r²SCAN+D4 gives AlB2-type scandium diboride (space group P6/mmm) a volume of 9.9 Å³/atom. In the lab, it shows a volume of 10.08 Å³/atom (diffraction).
PBE+D3 predicts that dolomite CaMg(CO3)2 (space group R-3) has a volume of 10.8 Å³/atom. When CaMg(CO3)2 (R-3) is measured, the volume is 10.67 Å³/atom (297 K, diffraction).
r²SCAN-L gives Ba6BiB3S12 (space group P21/c) a volume of 25.8 Å³/atom. When it is measured, the volume is 25.68 Å³/atom (293 K, diffraction).
B3LYP gives thortveitite-type manganese(II) pyrophosphate a volume of 11.8 Å³/atom. Measurements on it find a volume of 11.45 Å³/atom (diffraction).
MS2 predicts that NaCrSi2O6 (space group C2/c) has a volume of 10.5 Å³/atom. In experiments on NaCrSi2O6 (C2/c), the volume is 10.46 Å³/atom (diffraction).
r²SCAN0 predicts that IrSn2 (space group Fm-3m) has a volume of 20.9 Å³/atom. As measured, IrSn2 (Fm-3m) has a volume of 21.22 Å³/atom (diffraction).
r²SCAN0 gives chalcopyrite copper gallium sulfide a volume of 18.6 Å³/atom. Measurements on it find a volume of 18.75 Å³/atom (diffraction).
DFT (PBEsol) gives Ni2VGa (space group Fm-3m) a volume of 11.7 Å³/atom. As measured, it has a volume of 12.23 Å³/atom (diffraction).
HSEsol predicts that InF3 (indium fluoride) (space group R-3c) has a volume of 15.7 Å³/atom. Experimentally, it has a volume of 15.19 Å³/atom (diffraction).
SCAN gives Cs2AgBiCl6 double perovskite (space group Fm-3m) a volume of 31.3 Å³/atom. In experiments on it, the volume is 31.43 Å³/atom (293 K, diffraction).
r²SCAN+D3 gives EuSe2 (space group I4/mcm) a volume of 25.5 Å³/atom.
B3LYP predicts that rhodochrosite (MnCO3) (space group R-3c) has a volume of 10.6 Å³/atom. Experimentally, it has a volume of 10.29 Å³/atom (295 K, diffraction).
HSEsol predicts that MgNb2O6 (magnesium niobate) (space group Pbcn) has a volume of 11.1 Å³/atom. Experiment gives MgNb2O6 (Pbcn) a volume of 11.31 Å³/atom (diffraction).
r2SCAN meta-GGA gives hcp yttrium a volume of 33.7 Å³/atom. When Y (P63/mmc) is measured, the volume is 33.01 Å³/atom (diffraction).
DFT (PBEsol) gives FeAl (space group Pm-3m) a volume of 11.5 Å³/atom. In the lab, it shows a volume of 12.32 Å³/atom (diffraction).
vdW-DF-cx predicts that NaCl (sodium chloride) has a volume of 22.6 Å³/atom. As measured, it has a volume of 21.99 Å³/atom (293 K, diffraction).